DFT results

PBE+D3 gives a two-dimensional (2D) nanosheet of BiSbTe$_3$ (bilayer, 180° twist, Te above subsurface Te) a bilayer binding energy of 0.331 J/m2. PBEsol gives HfZrSn$_2$O$_8$ (C222) a V/N of 14.0 A^3/atom. PBE predicts that CoIr (P-3m1) (2 + 2 superlattice) has a N(E) within ~0.4 eV of E$_F$ of 1.089 states/eV per atom, a spin polarization around the Fermi energy of -3.22 % and a highest spin moment of any atom of 1.639 Bohr magnetons. PBEsol predicts that ZnGeAsP (P-4) (2 + 2 superlattice) has a calculated density of 4.827 g/cm3, an avg. NN distance r$_{NN}$ of 2.375 angstrom, an a-axis length of 5.536 angstrom, a length of lattice vector c of 10.95 angstrom, a P–neighbour distance averaged over the 4 closest atoms of 2.354 angstrom and an As–neighbour distance averaged over the 4 closest atoms of 2.425 angstrom. r²SCAN predicts that a sheet of PtSSe (two layers, turned 180°, S over Pt) has a calculated minimum direct band gap of 1.315 eV. HSE06@PBE gives a two-dimensional (2D) nanosheet of SnSb$_2$Te$_4$ (bilayer, parallel stacking, Te over Sb) a calculated E$_{gap}$ of 0.64 eV. LDA gives a two-dimensional (2D) nanosheet of BiInSeTe$_2$ (bilayer, parallel stacking, Te over Se) (remark: doubtful) an ionization energy of 5.61 eV. LDA predicts that a two-dimensional (2D) nanosheet of GeBiSbSe$_4$ (remark: doubtful) has an electron affinity of 5.05 eV. GFN1-xTB (tight binding) gives zinc-blende AlAs (F-43m) a Voigt–Reuss–Hill shear modulus of 27.43 GPa, a Young's modulus (Voigt–Reuss–Hill average) of 72.36 GPa, an elastic stiffness c11 of 89.55 GPa, an elastic stiffness c12 of 55.32 GPa, an elastic stiffness c44 of 37.63 GPa and a Poisson's ratio (Hill) of 0.319. As measured, it has a shear modulus of 44 GPa, a Young's modulus of 116 GPa, a C11 of 119.3 GPa (zinc blende, 300 K), a C12 of 57.5 GPa (zincblende), a C44 of 59.4 GPa (cubic, 298 K) and a Poisson's ratio of 0.27. WC gives dicalcium nitride (Ca$_2$N) (R$\bar{3}$m) (remark: doubtful: it includes the strain energy of another functional's geometry) an E$_f$ of -0.87 eV per atom. SevenNet-0 (machine-learned potential) gives Fe$_2$Co$_2$N (P4/mmm) an E$_f$ of -0.03 eV per atom. PET-OMAD-S (machine-learned potential) gives Si6GeCSn4 (Pmn21) (2 + 2 superlattice) a K$_0$ of 69 GPa. PBE+D3(BJ) predicts that a sheet of MoSeTe (two layers, turned 180°, Te over Mo) has a calculated E$_{gap}$ of 0.74 eV. SevenNet-0 (machine-learned potential) predicts that FeMnB2 (Pmc21) has a K$_0$ of 241 GPa. PBEsol predicts that cubic rubidium selenide has an a-axis length of 7.956 angstrom, a calculated density of 3.296 g/cm3, an avg. NN distance r$_{NN}$ of 3.445 angstrom and a Rb–neighbour distance averaged over the 4 closest atoms of 3.445 angstrom. In the lab, Rb2Se (Fm-3m) shows a = 8.019 Å (diffraction) and a density of 3.22 g/cm³ (cubic, 298 K). HSE06 gives Cd4SSeTe2 (Pm) a calculated E$_{gap}$ of 0.91 eV.